First-principles data

crystal, space group, case, functional, remark, result, lab value
alpha-Zr, P63/mmc, -1% uniaxial strain along [11-20], PBEsol, -, "near-Fermi-level density of states (DOS, window half-width ≈ 0.2 eV) 1.035 states/eV per atom; mean Fermi speed 3.359 10⁵ m/s; E_strained − E_unstrained 0.610 meV atom⁻¹; uniaxial stress (tension positive) -0.925 GPa", -
YVCu2Si4, No. 99, -, PET-MAD-S 1.6 (machine-learned potential), without LO-TO splitting, highest Γ-point phonon frequency 357 1/cm, -
Cs2TiF6, No. 164, -1.2% strain applied along the [1-100] axis, r2SCAN, -, V/N 18.3 Å^3/atom, "unstrained Cs2TiF6 (P-3m1): volume = 18.59 Å³/atom (295 K, diffraction)"
MgCuSe2, No. 31, -, PBEsol, -, E_form -0.57 eV/atom, -
Fe4Ni3, No. 71, -, SevenNet-l3i5 (machine-learned potential), -, G_Hill 47.95 GPa; VRH Young's modulus 130.2 GPa, -
AgCuAl4, No. 123, -, MACE-MPA-0 (machine-learned potential), -, B0 73 GPa, -
Na2PtO2, No. 71, ε_biax = +1.2% in the (001) plane, LDA, -, V/N 13.1 Å^3/atom, unstrained Na2PtO2 (Immm): volume = 13.71 Å³/atom (diffraction)
Ge2Bi2Te5, No. 8, +0.75% strain applied along the [100] axis, r2SCAN, -, longest Bi–neighbour distance in the first coordination sphere 3.448 Å, -
TaRuIrCo, No. 47, "(100) biaxial strain, ε∥ = -1.5%, ε⊥ = 0", r2SCAN, -, average nearest-neighbor distance 2.656 Å; shortest center-to-vertex distance in the Ir coordination polyhedron 2.656 Å; longest Ir–neighbour distance in the first coordination sphere 2.674 Å, -
InS, -, "free-standing 2D crystal, uniaxially strained by +1.2% along a shortest lattice vector", HSE06, -, computed lowest direct band-gap energy E_dir 2.874 eV, -
TiNb2N3, P-3m1, -, r2SCAN, "doubtful: the k-mesh, or the interpolation on it, may be too coarse", "near-Fermi-level density of states (DOS, window half-width ≈ 0.2 eV) 0.451 states/eV per atom", -
Ba3WSe6, Fm-3m, -, vdW-DF, doubtful, "near-Fermi-level density of states (DOS, window half-width ≈ 0.2 eV) 0.410 states/eV per atom", -
PtNiSi2, No. 26, "(010) biaxial strain, ε∥ = +2%, ε⊥ = 0", LDA, -, average nearest-neighbor distance 2.326 Å; shortest center-to-vertex distance in the Si coordination polyhedron 2.306 Å; longest Si–neighbour distance in the first coordination sphere 2.805 Å, -
Mn4N, No. 221, -, PBEsol, doubtful, V/N 10.0 Å^3/atom, volume = 11.57 Å³/atom (diffraction)
Zr2Nb4C3N3, No. 156, "(10-10) biaxial strain, ε∥ = +2.4%, ε⊥ = 0", PBE, -, computed band gap Eg 0.00 eV, -
CrMoO6, -, "free-standing 2D crystal, biaxial in-plane strain ε = -0.5%", rSCAN, doubtful, ionization energy 9.06 eV, -
ZrOS, P3m1, -, LDA, -, hole conductivity effective mass (directional harmonic mean) 0.460 m_e, -
PbZn3Se2Te2, No. 160, -, PBE, -, density ρ 5.340 g/cm³; average nearest-neighbor distance 2.610 Å; lattice parameter a 4.198 Å; c-axis lattice parameter 49.92 Å; average distance from the Zn site to its 6 nearest neighbors 3.303 Å, -
In4PAs2Sb, No. 8, -, PBEsol, doubtful, G_Hill 25.40 GPa; VRH Young's modulus 65.83 GPa; νH 0.296; empirically estimated Vickers hardness 3.836 GPa; longitudinal acoustic velocity (polycrystalline average) 4.008 km/s; transverse wave speed cT in a polycrystalline solid 2.159 km/s, -
SrSe, No. 225, shear strain of +1.2% between the [001] and [110] directions, PBEsol, -, computed band gap Eg 1.94 eV, "unstrained SrSe (NaCl type, Fm-3m): band gap = 3.81 eV (single crystal, 2 K, indirect, X conduction band to Gamma valence band)"
rutile GeO2, No. 136, ε_biax = +0.5% in the (001) plane, PBEsol, -, lattice parameter a 4.448 Å; c-axis lattice parameter 2.878 Å; density ρ 6.102 g/cm³; average nearest-neighbor distance 1.884 Å; shortest center-to-vertex distance in the Ge coordination polyhedron 1.884 Å; longest Ge–neighbour distance in the first coordination sphere 1.929 Å, "unstrained GeO2 (rutile, P42/mnm): a = 4.39, c = 2.86 Å; unstrained GeO2 (α, tetragonal, P42/mnm): density = 6.239 g/cm³ (293 K)"
Cs2SnGeBr6, No. 83, -, PBEsol, -, density ρ 4.374 g/cm³; average nearest-neighbor distance 2.977 Å; lattice parameter a 7.910 Å; c-axis lattice parameter 5.683 Å; average distance from the Br site to its 2 nearest neighbors 2.823 Å, -
NaMnAs, No. 129, keeping the NaMnP lattice, AM05, -, "near-Fermi-level density of states (DOS, window half-width ≈ 0.2 eV) 0.540 states/eV per atom; spin polarization near the Fermi level 17.18 %; largest local magnetic moment (spin contribution) 1.676 μB", "unstrained NaMnAs (tetragonal Cu2Sb-type, P4/nmm): ordered moment = 4 μB (powder, for Mn, neutron diffraction)"
w-AlN, -, ε_biax = -1% in the (10-10) plane, GW (G₀W₀@PBE), -, computed lowest direct band-gap energy E_dir 5.730 eV, "unstrained AlN (wurtzite, P63mc): band gap = 6.2 eV (298 K)"
PdPtGeSi, No. 6, -, PET-MAD-S 1.6 (machine-learned potential), -, V/N 15.6 Å^3/atom, -
In2AlGaO6, No. 146, "(0001) biaxial strain, ε∥ = +2.4%, ε⊥ = 0", PBE, -, computed lowest direct band-gap energy E_dir 1.675 eV, -
Mn2ZrTiO6, No. 146, ε_biax = +0.75% in the (0001) plane, LDA, -, strain perpendicular to the (0001) plane -0.784 %, -
Ba4VO6, No. 167, -, r2SCAN, -, largest local magnetic moment (spin contribution) 0.960 μB, -
Ba2SrTi3O9, No. 8, -, PBEsol, -, computed lowest direct band-gap energy E_dir 2.379 eV, -
MoReSn2S8, No. 156, ε_biax = -3% in the (0001) plane, PBE+D3(BJ), -, "near-Fermi-level density of states (DOS, window half-width ≈ 0.4 eV) 0.288 states/eV per atom; E_strained − E_unstrained 28.00 meV atom⁻¹; mean in-plane stress σ∥ (positive = tensile) -7.914 GPa", -
CuAu-I Al0.5In0.5As, -, "uniaxial ε_[110] = +1.6%, ε⊥ = 0", PET-OMAD-S (machine-learned potential), -, lowest zone-center optical phonon frequency (negative if imaginary) 64.12 1/cm, -
KCrS2, No. 166, ferromagnetic order, WC, -, net spin moment 0.75 μ_B/atom, -